BaCaSnBiO6 (space group F-43m), at 6 GPa / TPSS / volume 14.6 Å³ per atom
PbGaF5 (space group C2/c, No. 15) / r2SCAN (remark: doubtful: it includes the strain energy of another functional's geometry) / formation energy -2.75 eV per atom
Au8Ag3 (space group C2/m, No. 12), +1.5% isotropic strain within the (001) plane / PBEsol / energy relative to the unstrained cell 3.266 meV/atom / mean in-plane stress, positive in tension 1.772 GPa
Na2HgSiSSe3 (space group Cm, No. 8), keeping the Ag2HgSiSSe3 lattice / PBEsol / onset of strong absorption (10 per μm) 1.933 eV / reflectance at 589 nm 29.38 % / refractive index at 589 nm 3.175 / extinction coefficient at 589 nm 0.744 / refractive index at 193 nm 2.285 / extinction coefficient at 193 nm 1.547
VWS3Se (space group P3m1, No. 156), external pressure of 6 GPa / MS-PBEl / density of states within about 0.4 eV of the Fermi level 0.193 states/eV per atom / spin polarisation near the Fermi level -46.54 % / largest spin moment on one atom 0.896 μB
Cu3ScAl2Se6 (space group C2, No. 5) / HSE06+D3 / mean distance from the Sc site to its 8 nearest neighbours 2.729 Å
Ba7Sb3N2 (space group I4/mmm, No. 139), external pressure of 1.5 GPa / PBEsol / volume 32.7 Å³ per atom
CsRb3Gd4O8 (space group R-3m, No. 166) / HSE12 / computed band gap 4.70 eV
strontium orthosilicate (space group I4/mmm, No. 139) / LDA (remark: doubtful: it includes the strain energy of another functional's geometry) / formation energy -3.27 eV per atom; vs measured: Sr2SiO4 (phase not stated): formation enthalpy = -2304.5 kJ/mol (298 K)
Ba4Cu8SnBiAs6 (space group I-42m) / PBEsol / volume 20.4 Å³ per atom
alpha-silver antimony sulfide (space group C2/c, No. 15), -1.2% isotropic strain within the (100) plane / PBEsol / energy relative to the unstrained cell 1.020 meV/atom / mean in-plane stress, positive in tension -0.579 GPa
KReF6 (space group Fm-3m, No. 225), uniaxial [110] strain of +1% / WC (remark: doubtful: the average over energy may be far from the value at the Fermi level itself, and can even change the other way) / density of states within about 0.2 eV of the Fermi level 1.032 states/eV per atom
V3In (space group Cmcm, No. 63) / HISS+SOC / volume 15.0 Å³ per atom
Sc2Hf6AsP3 (space group Amm2, No. 38) / PBEsol / computed band gap 0.00 eV
LuHI2 (space group P6_3/mmc, No. 194), uniaxial [11-20] strain of -0.8% / PET-MAD-S 1.6+D3(BJ) (machine-learned potential) / energy relative to the unstrained cell 0.409 meV/atom / uniaxial stress, positive in tension -0.718 GPa
silver gallium telluride (space group Amm2, No. 38) / PBEsol / volume 30.3 Å³ per atom; vs measured: AgGaTe2 (I-42d): volume = 29.51 Å³/atom (diffraction)